First-principles data

Compound & Symmetry & Case & expt. & Functional & Remark & Result \\
\hline
Nb3Si2 & P4/mbm & (101) surface, 6.2 Å film & - & r2SCAN & - & work function Φ 3.8 eV \\
CrMg₃N₄ & Pmn2₁, #31 & carbon replacing nitrogen (site 2 of 3), 1 in 16 & - & GW (G0W0 from r2SCAN) & - & calculated largest energy gap near the Fermi level 1.421 eV; calculated HOMO-LUMO energy gap ΔE_HL 1.421 eV \\
FeMgLiO₃ & C2, #5 & neutral iron-site vacancy, 36-atom cell & - & HSE06 & - & calculated largest energy gap near the Fermi level 1.681 eV; calculated HOMO-LUMO energy gap ΔE_HL 1.681 eV; total spin magnetic moment of the cell 2 μB; largest local magnetic moment (spin contribution) 4.108 μB \\
HfFeIn5 & Pmmm & neutral Hf vacancy, 28-atom cell & - & HSE06 & - & N(E) within ~0.4 eV of E_F 0.314 states/eV per atom; total spin magnetic moment of the cell 0.000 μB; largest local magnetic moment (spin contribution) 2.880 μB \\
TlSe-type thallium indium telluride(101) surface & - & 5.4 Å film & - & PBEsol & - & electron affinity (EA) 4.0 eV \\
Ga₃Co₄Hf & P4/mmm, #123 & tungsten replacing hafnium, 1 in 4 & - & PBEsol & doubtful: two programs disagree under PBEsol & substitution energy 1.6 eV \\
Ag2ZnSiO4 & Pc & Mg substituting for Si, 1 in 4 & - & r2SCAN & - & cell parameter a 5.449 Å; cell parameter along the b axis 5.476 Å; cell parameter along the c axis 8.963 Å; ⟨d⟩ from the doped site to its 4 NNs 1.931 Å; volumetric strain based on volume per atom 0.694 % \\
InZnHf₄N₂ & P6̄m2, #187 & neutral indium antisite on the zinc site, 32-atom cell, from the pure elements & - & MACE-MPA-0 (machine-learned potential) & - & formation energy E_f -0.2 eV \\
HfTiBi & Pnma & - & - & PBEsol & - & cell volume per atom 21 Å3/atom \\
Al₃CoTi₄(010) surface & Cm, #8 & 7.5 Å film & - & HSE06 & - & work function Φ 3.6 eV \\
La2Ir3CuP4 & P-4m2 & neutral La vacancy, 30-atom cell & - & rev-vdW-DF2 & - & N(E) within ~0.4 eV of E_F 0.474 states/eV per atom \\
yttrium hexaboride & Pm3̄m, #221 & niobium replacing yttrium, 1 in 8 & - & PBEsol+DMFT & - & largest local d moment surviving at long times in the paramagnet 0.256 μB; highest instantaneous on-site magnetic moment of the d electrons 1.721 μB \\
CuPt₇ & Fm3̄m, #225 & bismuth replacing copper, 1 in 4 & - & LDA & - & N(E) within ~0.4 eV of E_F 1.120 states/eV per atom \\
titanium(IV) oxide-II & Pbcn, #60 & platinum replacing titanium, 1 in 8 & TiO2 (Pbcn): band gap = 3.18 eV (powder, nanostructure, valence-loss EELS and UV-VIS diffuse reflectance) & MGGAC & - & calculated largest energy gap near the Fermi level 2.290 eV; calculated HOMO-LUMO energy gap ΔE_HL 2.290 eV \\
In5Ga3As8 & P3m1 & Fe substituting for Ga, 1 in 6 & - & r2SCANh & - & calculated largest energy gap near the Fermi level 0.575 eV; calculated HOMO-LUMO energy gap ΔE_HL 0.575 eV; total spin magnetic moment of the cell 5 μB; largest local magnetic moment (spin contribution) 3.781 μB \\
ordered InSe₀.₅S₀.₅ & P6₃mc, #186 & atomically thin sheet, 2 layers & - & rVV10 & - & electron affinity (EA) 4.9 eV \\
Ni₄CoFe & Pmm2, #25 & neutral nickel antisite on the iron site, 36-atom cell, from the pure elements & - & PBEsol & - & formation energy E_f 0.1 eV \\
V₂TaSi₆(001) surface & C222, #21 & 19.2 Å film & - & r2SCAN & - & average nearest-neighbor distance 2.484 Å; z_max − z_min of the slab's atomic positions 17.30 Å; minimum nearest-neighbour distance 2.418 Å \\
tin sesquiselenide & P3̄m1, #164 & atomically thin sheet, 1 layer & - & HSE06+D3(BJ) & doubtful: it includes the strain energy of another functional's geometry & formation energy from the elements -0.3 eV/atom \\
GaAl2As2Sb & Imm2 & (010) surface, 6.2 Å film & - & HSE06 & - & calculated band gap 0.4 eV \\
Al₅Cu₄Rh(101) surface & P4/m, #83 & 10.9 Å film & - & optPBE-vdW & doubtful: it includes the strain energy of another functional's geometry & E_surf 1.4 J m⁻² \\
Ga₅InSb₆ & P1, #1 & neutral gallium antisite on the antimony site (site 3 of 6), 24-atom cell, from the pure elements & - & SevenNet-l3i5 (machine-learned potential) & - & formation energy E_f 0.5 eV \\
Ni₂CoW & I4/mmm, #139 & - & - & PBEsol & without LO-TO splitting & highest phonon wavenumber at q = 0 (without LO–TO splitting) 278 cm-1 \\
Al₃W & Pmm2, #25 & - & - & r2SCAN & - & cell parameter a 2.759 Å; cell parameter along the b axis 4.577 Å; cell parameter along the c axis 4.808 Å \\